Computed values

HgRbSbSe3 [P21/c] was studied in r2SCAN+rVV10, where its shortest Sb–Se bond length equals 2.60 Å, its shortest Hg–Se bond length equals 2.64 Å and its shortest Rb–Se bond length equals 3.45 Å.
BaLaPd4In2 [P-6m2] was studied in r²SCAN, where its average volume of barium atoms by Bader partitioning equals 28.8 Å3, its average volume of lanthanum atoms by Bader partitioning equals 22.0 Å3, its average volume of palladium atoms by Bader partitioning equals 23.8 Å3 and its average volume of indium atoms by Bader partitioning equals 22.9 Å3.
Within r2SCAN+rVV10, NbTlRb2Cl6 [I4/m] is found to have a m_e* (DOS) of 6.6 mₑ, a N_c at 300 K of 4.3e+20 cm⁻³, a gap to the next-higher conduction band in the same spin channel of 0.78 eV, a m_h* of 19 mₑ, a valence-band density-of-states effective mass of 14 mₑ and a 300 K effective density of valence-band states N_V of 1.3e+21 cm⁻³.
CsNa2LaCl6 [R3] was studied in r2SCAN+rVV10, where its energy separation ΔE to the next valence band equals 0.00 eV.
Within r2SCAN+rVV10, In6MgBr8 [R-3] is found to have an In 5s PDOS per atom integrated over occupied states of 1.9, an occupied In 5s band centre relative to the VBM of -2.38 eV, an In 5p PDOS per atom integrated over occupied states of 0.9, a Br 4p PDOS per atom integrated over occupied states of 5.4 and an occupied Br 4p band centre relative to the VBM of -2.43 eV.
NbZrCa2N4 [P2/m] was studied in r²SCAN, where its volume-normalized absorption cross section of a small nanosphere in water (400–700 nm) equals 5.8 μm²/μm³ and its volume-normalized absorption cross section of a small nanosphere in water (700–1350 nm) equals 21 μm²/μm³.
Within r2SCAN+rVV10, C12H17PS3 [P21] is found to have an average volume of carbon atoms by Bader partitioning of 10.7 Å3, an average volume of hydrogen atoms by Bader partitioning of 6.3 Å3, an average volume of phosphorus atoms by Bader partitioning of 6.9 Å3 and an average volume of sulfur atoms by Bader partitioning of 28.8 Å3.
GaS [R-3m] was studied in GW (G₀W₀@r2SCAN), where its calculated direct band gap equals 2.96 eV, its spectral weight of the quasiparticle peak at the VBM equals 0.78, its renormalisation factor Z at the conduction-band minimum equals 0.81, its calculated band gap in the presence of spin-orbit coupling equals 2.87 eV and its calculated minimum direct band gap with spin-orbit coupling equals 2.96 eV. As measured, GaS (3-layer polytype, R-3m) has a band gap of 2.55 eV (film, room-temperature photoluminescence).
PdTi [P4/mmm] was studied in r²SCAN, where its shortest Ti–Pd bond length equals 2.78 Å.
AuCoNb2 [P4/mmm] was studied in r²SCAN, where its maximum ρλ over the transport axes equals 15.9 ×10⁻¹⁶ Ω m².
K2LaReO6 [Fm-3m] was studied in r²SCAN, where its average Bader charge of K equals 0.87 e, its average Bader charge of La equals 2.18 e, its average Bader charge of Re equals 3.17 e and its average Bader charge of O equals -1.18 e.
In3ZnY2 [Fmmm] was studied in r²SCAN, where its heat of formation equals -0.55 eV per atom.
Within r²SCAN, Y2NiPtSi4 [Amm2] is found to have a maximum ρλ over the transport axes of 24.2 ×10⁻¹⁶ Ω m².
La4Ir2Cu [C2/m] was studied in r²SCAN, where its ħω_p (intraband, unscreened) equals 2.75 eV, its minimum principal-axis bare plasma energy ħω_p,min equals 2.51 eV, its position of the lowest plasmon resonance equals 11.34 eV, its −Re(ε)/Im(ε) at a wavelength of 633 nm equals 0.12, its absorptance averaged over the solar spectrum in the opaque limit equals 46 % and its T_vis of a 10 nm film equals 37 %.
AlV4C2 [Cmcm] was studied in r²SCAN, where its heat of formation equals -0.48 eV per atom.
Within r2SCAN+U, WCr2MnO8 [Cmmm] is found to have a band gap pressure coefficient of -4.4 meV/GPa, a calculated volume deformation potential of the band gap a_V of 1.00 eV, a calculated derivative of the smallest direct gap with respect to ln V of 1.10 eV, a logarithmic volume derivative of the magnetic moment of 0.42 and a K of 227 GPa.